DFT results

- NbW2Mo in C2/m, C2/m order with 44% unlike pairs: DFT (PBEsol) computed band gap 0.0 eV
- Ge2SSe in Pmn2_1, +1.6% biaxial strain in the (010) plane: rev-vdW-DF2 computed band gap 1.1 eV; vs experimental value: unstrained Ge2SSe (alloy, Pnma): band gap 1.38 eV (polarised absorption and photoreflectance)
- cubic BaZrO3 in Pm-3m, +2.4% biaxial strain in the (110) plane, other dimensions held: GW (G₀W₀@PBE) computed band gap 4.2 eV; vs experimental value: unstrained BaZrO3 (cubic perovskite, Pm-3m): band gap 4.74 eV (UV-visible transmittance)
- GeS, sheet, on the lattice of GeSe: hybrid DFT (HSE06) computed band gap 2.4 eV
- Al4PAs2Sb in P3m1: hybrid DFT (HSE06) computed band gap 1.2 eV
- InS in Fm-3m, on the lattice of GdS: DFT (r2SCAN) computed band gap 0.0 eV; vs experimental value: unstrained InS (Pnnm): band gap 1.9 eV (single crystal, 300 K, optical measurements)
- IrPtGeSi in Pm, +3% biaxial strain in the (001) plane: DFT (PBE) computed band gap 0.0 eV
- wurtzite CdS in P63mc: PBEsol+D3(BJ) computed band gap 1.1 eV; vs experimental value: band gap 2.42 eV (bulk)
- Ca6N2PSb in P4/mmm: mBJ computed band gap 1.2 eV
- Cd2Cu2S3Se in Cm: LAK computed band gap 0.0 eV
- Ba3SrO4 in Pm-3m, +4.5% uniaxial strain along [001]: HSE06@PBE computed band gap 3.5 eV
- Ga2S2Se in Imm2, -1.2% biaxial strain in the (100) plane: HSE06@PBE computed band gap 1.4 eV
- FePtNi6 in Fm-3m, +2% biaxial strain in the (111) plane, other dimensions held: DFT (PBE) computed band gap 0.0 eV
- TiO2 in Fm-3m, on the lattice of ZrO2: DFT (PBEsol) computed band gap 0.9 eV; vs experimental value: unstrained TiO2 (phase not stated): band gap 3.2 eV
- HfZrSnO6 in P3m1: PBE0 computed band gap 4.6 eV
- MoW3S8 in Imm2: GFN1-xTB (tight binding) computed band gap 1.8 eV; vs experimental value: Mo0.25W0.75S2 (alloy, P63/mmc): optical gap 1.9 eV (1 layer, reflectance contrast at room temperature)